DFT results

K5BrI4 (I4/mmm) was studied in PBEsol, where its lowest optical phonon at the zone centre (negative if imaginary) equals 18.81 cm⁻¹, its mean electronic relative permittivity equals 2.886, its long-wavelength refractive index (mean over directions) equals 1.699 and its birefringence (extraordinary less ordinary index) equals -0.003.
In7PAs6 (R3m) (at 2 GPa) was studied in r²SCAN, where its volume equals 27.2 Å³ per atom.
LaCuSi (P6_3/mmc) (-4.5% uniaxial strain along [11-20], other dimensions held) was studied in PBEsol, where its density of states within about 0.2 eV of the Fermi level equals 0.673 states/eV per atom, its energy relative to the unstrained cell equals 22.89 meV/atom and its uniaxial stress, positive in tension equals -7.542 GPa.
SrPbBrCl3 (Pmm2) was studied in r2SCAN+rVV10 (remark: doubtful), where its hole mass (harmonic mean over directions) equals 1.419 m_e.
Within PBEsol, Mg3CdTeS3 (R3m) (+0.5% uniaxial strain along [11-20]) (remark: without LO-TO splitting) is found to have a top optical phonon of 319 cm⁻¹.
Within rigid-ion Morse (force field), Ba3SrZn4O8 (Pm) is found to have a transverse speed of sound in a polycrystal of 2.517 km/s and an elastic Debye temperature of 339.0 K.
Ga4Al2P5Sb (P3m1) was studied in HLE17 (remark: doubtful: the gap is so narrow that the bands may be inverted), where its mean electron mass equals 0.22 electron masses.
Within PBEsol, fcc Ca (Fm-3m) is found to have an elastic constant C44 of 13.70 GPa and a Poisson's ratio (Hill average) of 0.305. In the lab, it shows a C44 of 16.3 GPa (inelastic neutron scattering) and a Poisson's ratio of 0.31 (fcc, polycrystal, derived from measured elastic moduli).
Within HISS, ZnAl2O4 (Cmcm) is found to have a mean electron mass of 0.39 electron masses.
Within r²SCAN, W2Mo2GeSi7 (P4mm) is found to have a volume of 13.6 Å³ per atom.
ZrGeTe (P4/nmm) was studied in PBEsol, where its density equals 7.655 g/cm³, its mean distance to the nearest neighbour equals 2.840 Å, its lattice constant a equals 3.838 Å, its lattice constant c equals 8.583 Å and its mean distance from the Zr site to its 9 nearest neighbours equals 2.935 Å. Experimentally, it has a density of 7.66 g/cm³ (tetragonal, X-ray density) and a = 3.867, c = 8.579 Å (tetragonal ZrSiS-type (PbFCl-type), single crystal, 300 K, single-crystal X-ray diffraction).
PbSc2RuO6 (R3) (-1% biaxial strain in the (0001) plane) was studied in r²SCAN, where its lowest optical phonon at the zone centre (negative if imaginary) equals -842.0 cm⁻¹.
Pb2ClF5 (I4mm) was studied in SevenNet-0 (machine-learned potential), where its lowest optical phonon at the zone centre (negative if imaginary) equals -66.81 cm⁻¹.
Within PBEsol, NiAu3 (I4/mmm) is found to have a density of states within about 0.2 eV of the Fermi level of 0.574 states/eV per atom, a mean Fermi velocity of 5.554 10⁵ m/s, a Drude plasma energy (mean over directions) of 6.180 eV, a Drude plasma energy (in the basal plane) of 6.182 eV, a Drude plasma energy (along c) of 6.175 eV and a resistivity times mean free path, ρλ (mean over directions) of 9.043 10⁻¹⁶ Ω m².
10H-SiC (P3m1) (+0.5% biaxial strain in the (10-10) plane) was studied in PET-OMat-S (machine-learned potential), where its energy relative to the unstrained cell equals 0.869 meV/atom and its mean in-plane stress, positive in tension equals 2.624 GPa.
LaCuGaAl2 (Imm2) (on the lattice of LaPdGaAl2) was studied in LDA, where its calculated band gap equals 0.00 eV.
HfZrS2Te2 (P-3m1) was studied in LDA, where its elastic constant C33 equals 63.42 GPa, its elastic constant C44 equals 19.05 GPa and its Poisson's ratio (Hill average) equals 0.212.
Within r²SCAN, SrMg2P2O8 (R-3) (remark: without LO-TO splitting) is found to have a top optical phonon of 1189 cm⁻¹.
In2Ga3Sb3As2 (R3m) was studied in MACE-MPA-0 (machine-learned potential), where its energy of formation equals -0.17 eV per atom.
MnFeInGa (Pmmm) was studied in SevenNet-l3i5 (machine-learned potential) (remark: doubtful: it relaxed to a cell whose proportions differ from the given one's by over 8%; without LO-TO splitting), where its top optical phonon equals 231 cm⁻¹.
La2Au2Zn4InGa (C222) was studied in r²SCAN, where its energy of formation equals -0.54 eV per atom.
C2ClNO (P-1) (at 6 GPa) was studied in r2SCAN+D3(BJ), where its lowest optical phonon at the zone centre (negative if imaginary) equals 109.3 cm⁻¹.
Within MACE-MPA-0 (machine-learned potential), SrRuTeO6 (P312) (at 10 GPa) (remark: without LO-TO splitting) is found to have a top optical phonon of 648 cm⁻¹.
ZrSn6 (Fm-3m) was studied in HSE06 (remark: doubtful: the k-mesh, or the interpolation on it, may be too coarse), where its density of states within about 0.2 eV of the Fermi level equals 0.383 states/eV per atom.
Within r2SCAN+SOC, ScIrGa2 (Cmcm) (at 3 GPa) is found to have a calculated band gap of 0.00 eV.
HgGa4Sb4Te (R3m) (-2% uniaxial strain along [11-20]) was studied in r²SCAN (remark: doubtful: differences from other cells or methods may come from unequal k-meshes, smearings or other settings; without LO-TO splitting), where its top optical phonon equals 223 cm⁻¹.
Within r²SCAN, Sr2ZrTiO6 (C2/m) (-0.8% biaxial strain in the (001) plane) is found to have a volume of 12.8 Å³ per atom.
Cs2LiWF6 (Fm-3m) was studied in PET-MAD-S 1.6 (machine-learned potential), where its elastic constant C11 equals -13.37 GPa, its elastic constant C12 equals 77.33 GPa and its elastic constant C44 equals 14.28 GPa.
Ta3VC2 (Pm) was studied in N12, where its volume equals 12.8 Å³ per atom.
Within PBEsol, Ba4CuAuO4Cl2 (C2/m) is found to have a shear modulus (Hill average) of 14.87 GPa, a Young's modulus (Hill average) of 40.40 GPa, a highest zone-centre vibration of the computed cell of 629.7 cm⁻¹, an energy of mixing from Ba2AuO2Cl and Ba2CuO2Cl in the R-3m structure of 0.499 meV/atom, a Poisson's ratio (Hill average) of 0.358 and a longitudinal speed of sound in a polycrystal of 3.562 km/s.
Within HSE06+BSE, RbAlS2 (C2/c) is found to have a refractive index at 589 nm with excitons of 2.064.
PbCdO2 (Pnma) (at 8 GPa) was studied in r²SCAN, where its lattice constant b equals 3.553 Å, its lattice constant c equals 11.70 Å, its density equals 9.789 g/cm³, its mean distance to the nearest neighbour equals 2.229 Å and its mean distance from the Cd site to its 5 nearest neighbours equals 2.246 Å.